## NaRhS2 in P-3m1, trigonal
DFT (r2SCAN) results
lattice constant a: 3.600 Å
lattice parameter c: 6.336 Å
crystallographic density Dx: 4.436 g/cm3
mean nearest-neighbor separation: 2.516 Å

## CdMgSSe in Cm
GW (G0W0 from r2SCAN) results
computed smallest direct gap: 3.094 eV

## HfTiPd in P4/nmm, tetragonal, on the lattice of HfTiCu
DFT (r2SCAN) results
density of states within about 0.2 eV of the Fermi energy: 0.747 states/eV per atom

## ordered Ga0.5Al0.5N in R3m, rhombohedral, -1% biaxial strain in the (0001) plane
DFT (PBEsol) results
computed smallest direct gap: 2.728 eV

## Mg4Mn3RuAl4 in Immm, orthorhombic
DFT (PBEsol) results
bulk elastic modulus: 73 GPa

## ordered Zn0.25Mg0.75Se0.25S0.75 in Pmm2, orthorhombic
DFT (r2SCAN) results
cell volume per atom: 22.7 A^3/atom

## Nb4CN3 in Cmm2, orthorhombic
WC results
remark: doubtful: it includes the strain energy of another functional's geometry
ΔEf: -1.26 eV/atom

## ZrP2 in P6/mmm, on the lattice of ZrGa2
CHGNet 0.3.0 (machine-learned potential) results
remark: doubtful: it relaxed to a cell whose proportions differ from the given one's by over 8%
minimum optical phonon frequency ω_min at the Γ point (imaginary modes negative): -196.2 cm-1

## ordered ZnGe0.5Si0.5As2 in I-4, tetragonal
DFT (PBEsol) results
cell volume per atom: 21.8 A^3/atom

## Ca2MgCd3Sb4 in Cm
DFT (PBEsol) results
bulk elastic modulus: 45 GPa

## CsK2BiF6 in R3, rhombohedral, at 3 GPa
GW (G0W0 from r2SCAN) results
computed smallest direct gap: 7.721 eV

## YLu3O8 in Cm
hybrid DFT (HSE06) results
cell volume per atom: 12.4 A^3/atom

## GeSe in R-3m, rhombohedral
rVV10 results
remark: doubtful: it relaxed to a cell whose proportions differ from the given one's by over 8%
cell volume per atom: 25.4 A^3/atom
experiment: GeSe (Pnma): volume = 22.57 Å³/atom (diffraction)

## Bi2Te3 in R-3c
DFT (PBEsol) results
crystallographic density Dx: 7.134 g/cm3
mean nearest-neighbor separation: 3.115 Å
lattice constant a: 7.866 Å
lattice parameter c: 20.87 Å
avg. NN distance at the Te site (8 neighbors): 3.634 Å
experiment: Bi2Te3 (R-3m): density = 7.73 g/cm³ (298 K)

## InTe in R-3m, rhombohedral
rVV10 results
cell volume per atom: 37.3 A^3/atom
experiment: InTe (Fm-3m): volume = 29.22 Å³/atom (diffraction)

## Hf2InN in R-3m, rhombohedral
MACE-MPA-0 (machine-learned potential) results
c44: 58.44 GPa
Poisson's ratio (Voigt–Reuss–Hill average): 0.300
vL (polycrystal): 4.331 km/s
speed of sound (shear waves, polycrystal): 2.317 km/s
Debye temperature from elastic constants: 301.0 K

## wurtzite InP in P63mc, hexagonal, +1% uniaxial strain along [1-100]
MACE-MPA-0 (machine-learned potential) results
strain energy Es: 0.608 meV per atom
uniaxial stress (tension positive): 0.732 GPa

## Mo2Ir in P-6m2, hexagonal
optB88-vdW results
cell volume per atom: 15.4 A^3/atom

## wurtzite GaP in P63mc, +1.5% biaxial strain in the (11-20) plane, other dimensions held
hybrid DFT (HSE06) results
computed band-gap energy: 2.11 eV
experiment: GaP (P63mc): band gap = 2.19 eV (nanostructure, film, 10 K, photoluminescence excitation)

## Zr2NbC2 in C2/c, monoclinic, on the lattice of Ta2NbC2
hybrid DFT (HSE06) results
density of states within about 0.2 eV of the Fermi energy: 0.372 states/eV per atom

## Gd6Ga2CO in Fm-3m
DFT (PBEsol) results
bulk elastic modulus: 83 GPa

## SrSc3Zn2 in P4/mmm, tetragonal
hybrid DFT (HSE06) results
computed band-gap energy: 0.00 eV

## CaSc2In3 in P4/mmm
DFT (PBEsol) results
remark: without LO-TO splitting
ω_max(Γ): 194 cm-1

## Ga2Al5As5Sb2 in R3m, rhombohedral
hybrid DFT (HSE06) results
computed smallest direct gap: 1.125 eV
hole effective mass mh* harmonically averaged over directions: 0.213 m0